Computed values

When ZrTi4(1 0 0) [No. 87] (film thickness 13.1 Å) is calculated with DFT-PBEsol, the surface energy is 1.9 J/m^2.
When the (010) surface of Sc3As2S [Immm] (10.7 Å film) is calculated with r²SCAN+rVV10, the surface energy is 0.9 J/m^2.
When a Ti-for-Au substitution in blue gold (AuIn2) (substitution level 1/8) is calculated with DFT-r2SCAN, the substitutional energy is 1.7 eV.
We ran rev-vdW-DF2 on Sb substituting for Ge in MgSc2GeO6 [R3] (25% Sb) and found that its total spin moment per cell is 0.999 μB and its maximum site-projected spin moment is 0.251 μB.
When a neutral Ge-site vacancy (site 4 of 5) in Sn2Ge5C [No. 6] (32-atom simulation cell, with respect to the elemental phases) is calculated with DFT-r2SCAN (remark: doubtful: a label or description may not fit the structure that was computed), the formation enthalpy is 0.5 eV.
When a (001) film of Cu3Sn (about 10 Å thick, with In for the outermost Sn) is calculated with optB88-vdW, the vacuum work function is 4.4 eV.
We ran r²SCAN+D3(BJ)-ATM on a Nb-for-Zr substitution (next to 4 S and 2 Se) in ZrSSe [No. 6] (substitution level 1/8) (remark: doubtful) and found that its total spin moment per cell is 1 μB and its maximum site-projected spin moment is 0.572 μB.
When KO3I [No. 11] is calculated with HSE06@PBE, the computed VBM–CBM gap is 4.1 eV. In the lab, KO3I (P1) shows an optical gap of 4.02 eV (single crystal, 298 K, optical absorption edge).
When CdGa2HfO6(11-20) [No. 164] (film thickness 5.1 Å) is calculated with DFT-HSE06, the surface energy is 0.9 J/m^2.
When InGaTe3(0 1 0) [No. 9] (film thickness 6.4 Å) is calculated with HSE12s, the computed smallest direct gap is 1.368 eV.
When a Pb-for-Sn substitution (site 3 of 4) in ZrMn6AlSn5 [No. 187] (substitution level 1/15) is calculated with PBEsol+DMFT, the largest screened d-shell local moment in the paramagnetic phase is 2.287 μB and the largest instantaneous d-shell magnetic moment is 2.835 μB.
When the (100) surface of Ag2CuInS4 [I-4] (5.6 Å film) is calculated with DFT-HSE06, the computed VBM–CBM gap is 1.7 eV.
When a W-for-Cu substitution in chalcopyrite-type CuPN2 (substitution level 1/8) is calculated with DFT-r2SCAN (remark: doubtful), the total spin moment per cell is 0.000 μB and the maximum site-projected spin moment is 0.000 μB.
When a neutral Br interstitial in ReCl2Br2 [No. 71] (30-atom simulation cell, with respect to the elemental phases) is calculated with DFT (LDA) (remark: doubtful: it includes the strain energy of another functional's geometry), the formation enthalpy is 0.3 eV.
We ran DFT-r2SCAN on a neutral P-site vacancy (site 1 of 2) in BaMnP2O7 [No. 2] (44-atom simulation cell, with respect to the elemental phases) and found that its formation enthalpy is 9.3 eV.
When MnNi5(0 1 0) [No. 65] (film thickness 5.2 Å) is calculated with DFT-HSE06, the computed VBM–CBM gap is 0.0 eV.
When Ni8ZnSi2(0 0 1) [No. 71] (film thickness 10.6 Å) is calculated with DFT-HSE06, the density of electronic states g(E) within roughly 0.2 eV on either side of the Fermi level is 0.386 states/eV per atom.
We ran DFT-r2SCAN on Ti5MoCu2 [No. 139] and found that its unit cell dimension a is 4.460 Å and its lattice constant c is 12.29 Å.
We ran DFT (LDA) on Co3Ni(0001) [No. 194] (film thickness 7.9 Å) and found that its vacuum work function is 5.3 eV.
We ran DFT-r2SCAN on a Ga-for-Zn substitution (site 1 of 3) in Cd2HgZn3S6 [No. 156] (substitution level 1/12) (remark: doubtful: the moment doesn't fit the electron count, so bands are partly filled on this k-mesh) and found that its total spin moment per cell is 0.556 μB and its maximum site-projected spin moment is 0.107 μB.
We ran PET-MAD-S 1.6 (machine-learned potential) on RuOs2Pd4 [No. 12] and found that its formation energy is 0.2 eV/atom.
When MgRu2Sn2 [No. 127] is calculated with optB88-vdW (remark: doubtful: it includes the strain energy of another functional's geometry), the formation energy is 0.1 eV/atom.
When LiScSi2O6 pyroxene [No. 15] is calculated with DFT-HSE06, the computed smallest direct gap is 7.235 eV.
When KCO2H [No. 63] is calculated with BLYP (remark: doubtful: it includes the strain energy of another functional's geometry), the formation energy is -1.4 eV/atom. When it is measured, the formation enthalpy is -679.7 kJ/mol (298.15 K, critically evaluated thermochemical data).
When CrCo7Rh [No. 44] is calculated with DFT-PBEsol (remark: doubtful), the magnetization M is 0.8 μ_B/atom.
When a Si-for-C substitution in Ta2CSeTe [No. 156] (substitution level 1/7) is calculated with r²SCAN+D3(BJ), the density of electronic states g(E) within roughly 0.4 eV on either side of the Fermi level is 0.243 states/eV per atom.
We ran DFT (LDA) on the (11-20) surface of CaZrP2 [R3m] (9.4 Å film) and found that its vacuum work function is 4.2 eV.
We ran DFT-r2SCAN on Hf3ZrAu4In2 [Amm2] and found that its volume per atom is 20 Å3/atom.
When TiNiGe2 [No. 129] is calculated with AM05, the density of electronic states g(E) within roughly 0.2 eV on either side of the Fermi level is 0.766 states/eV per atom.
When Ga substituting for Al (site 6 of 6) in Al8P7As [Amm2] (1 in 16) is calculated with PET-OMat-S+D3(BJ) (machine-learned potential), the substitutional energy is 0.4 eV.
We ran BLYP on Y substituting for Ca in CaO2 [C2/c] (12.5% Y) and found that its total spin moment per cell is 1 μB and its maximum site-projected spin moment is 0.235 μB.
We ran rVV10 on a neutral Pt interstitial in SnPt3Se8 [No. 12] (simulation box of 24 atoms) (remark: doubtful: it relaxed to a cell whose proportions differ from the given one's by over 8%) and found that its density of electronic states g(E) within roughly 0.4 eV on either side of the Fermi level is 0.275 states/eV per atom.